DFT results

tetragonal Co-Ni-Cd compound CoNi2Cd3 (space group P4/mmm, #123) by DFT (PBEsol) -> calculated band-gap energy 0.00 eV
CdZn3Ge2O8 (space group R-3m), on the lattice of CdZn3Sn2O8 by hybrid DFT (HSE06) -> calculated band-gap energy 2.30 eV
trigonal lithium thallium sulfide LiTlS (space group P3m1, #156), +1.12% [0001]/[1-100] shear strain by hybrid DFT (HSE06) (remark: doubtful: the k-points may have missed a band edge, or a crossing of bands) -> calculated band-gap energy 1.93 eV
monoclinic PbHfO3 (lead hafnium oxide) (space group P2_1/m, #11) by TPSS -> calculated band-gap energy 2.45 eV [measured: PbHfO3 (perovskite, Pbam): band gap = 3.4 eV (optical measurement)]
orthorhombic In3Al2P4Sb (space group Imm2, #44), uniaxially strained by +0.8% along [100] by DD-r²SCANH -> calculated band-gap energy 1.48 eV
CaAg3Ga (space group I4mm) by hybrid DFT (HSE06) -> calculated band-gap energy 0.00 eV
tetragonal Sr2SSe (space group P4/mmm, #123), -1.5% (110) biaxial strain by RS-DDH -> calculated band-gap energy 3.54 eV
hexagonal yttrium tantalum boride YTaB4 (space group P6/mmm, #191), lattice fixed to that of YVB4 by hybrid DFT (HSE06) -> calculated band-gap energy 0.00 eV
TaAuAl (space group P4/nmm) by r²SCAN+SOC -> calculated band-gap energy 0.00 eV
PtCuAl2 (space group Cmme) by r²SCAN+SOC -> calculated band-gap energy 0.00 eV
tetragonal Li3PS4 (lithium tetrathiophosphate) (space group I-42m, #121) by r²SCAN+D3(BJ) -> calculated band-gap energy 3.30 eV
tetragonal Ti-In-Al compound Ti5InAl4 (space group P4/mmm, #123) by hybrid DFT (HSE06) -> calculated band-gap energy 0.00 eV
tetragonal rubidium potassium rhenium oxide RbK2ReO4 (space group I-4, #82) by hybrid DFT (HSE06) -> calculated band-gap energy 3.42 eV
orthorhombic V-Co-Zn-Ga compound V3Co6ZnGa2 (space group Immm, #71) by MVS -> calculated band-gap energy 0.00 eV
monoclinic Pt2S2SeTe (space group Pm, #6), +1.5% [010]/[100] shear strain by r²SCAN+D3(BJ) -> calculated band-gap energy 0.00 eV
InGa3As2N2 (space group Pm) by DFT (PBEsol) -> calculated band-gap energy 0.00 eV